{"compound": "rutile MnF2", "space_group": "P42/mnm", "method": "LDA+U", "remark": "not the ground state; without LO-TO splitting", "highest phonon wavenumber at q = 0 (without LO–TO splitting) [cm⁻¹]": 498, "observed": "highest zone-centre phonon = 480.5 cm⁻¹ (rutile, antiferromagnetic, 5 K, Raman scattering)"}
{"compound": "Mg1 O2 Zn1", "space_group": "P3m1", "system": "external pressure of 5 GPa", "method": "rigid-ion Morse (force field)", "mean atomic volume [Å^3/atom]": 11}
{"compound": "brannerite-type thorium titanate", "method": "r²SCAN", "remark": "doubtful", "me* [m₀]": 1.92}
{"compound": "TiTaMo2", "space_group": "P4/mmm", "method": "PET-OMAD-S (machine-learned potential)", "remark": "without LO-TO splitting", "highest phonon wavenumber at q = 0 (without LO–TO splitting) [cm⁻¹]": 279}
{"compound": "Ag3 Au7 Bi3 Sn2", "space_group": "P3m1", "system": "external pressure of 6 GPa", "method": "TPSS", "DOS within ~0.4 eV of EF [states/eV per atom]": 0.338}
{"compound": "wurtzite ZnO", "space_group": "P63mc", "method": "GGA-PBE", "remark": "doubtful", "ε∞ (isotropic average)": 5.494, "direction-averaged n(0)": 2.344, "observed": "electronic permittivity = 3.75 (wurtzite), refractive index = 2.02 (average, white pigment)"}
{"compound": "C4 Hf1 Ta3", "space_group": "C2/m", "method": "r²SCAN", "formation energy per atom [eV atom⁻¹]": -0.9}
{"compound": "Al1 V1", "space_group": "P4/mmm", "system": "in the TiAl lattice", "method": "SevenNet-l3i5 (machine-learned potential)", "remark": "without LO-TO splitting", "highest phonon wavenumber at q = 0 (without LO–TO splitting) [cm⁻¹]": 240}
{"compound": "HfSn2SiO8", "space_group": "Cmm2", "system": "-2.25% uniaxial strain along [010]", "method": "r2SCAN+rVV10", "computed E_gap [eV]": 2.7}
{"compound": "Ge2 S1 Se1", "space_group": "Pmn2_1", "method": "rVV10", "mh* (harmonic average over directions) [m₀]": 0.392, "G_VRH [GPa]": 17.09, "Young's modulus (Voigt–Reuss–Hill average) [GPa]": 42.94, "isotropic Poisson ratio (VRH)": 0.257}
{"compound": "fluorite-type cobalt disilicide", "space_group": "Fm-3m", "system": "-4.5% biaxial strain in (001), no Poisson relaxation", "method": "GFN1-xTB (tight binding)", "ΔE vs. the undeformed cell [meV/atom]": 73.99, "average in-plane normal stress (+ tensile, − compressive) [GPa]": -22.08}
{"compound": "Ge1 Si3 Sn4", "space_group": "Pmm2", "system": "+1.2% isotropic strain within the (010) plane", "method": "PET-OMat-S (machine-learned potential)", "ΔE vs. the undeformed cell [meV/atom]": 2.524, "average in-plane normal stress (+ tensile, − compressive) [GPa]": 1.212}
{"compound": "MgAl2SnO6", "space_group": "R32", "system": "at 8 GPa", "method": "DFT-LDA", "mh* (harmonic average over directions) [m₀]": 0.716}
{"compound": "Ge1 Ni1 Pd1 Si1", "space_group": "Pm", "method": "GGA-PBEsol", "formation energy per atom [eV atom⁻¹]": -0.5}
{"compound": "Ba1 Ca1 O6 Ti2", "space_group": "I-42m", "method": "GGA-PBE", "remark": "doubtful: it includes the strain energy of another functional's geometry", "formation energy per atom [eV atom⁻¹]": -3.0}
{"compound": "Au1 Co1 Fe1 Pd1", "space_group": "Pmmm", "method": "EAM (force field)", "frequency of the lowest Γ-point optical mode (negative values denote imaginary frequencies) [cm⁻¹]": 108.4}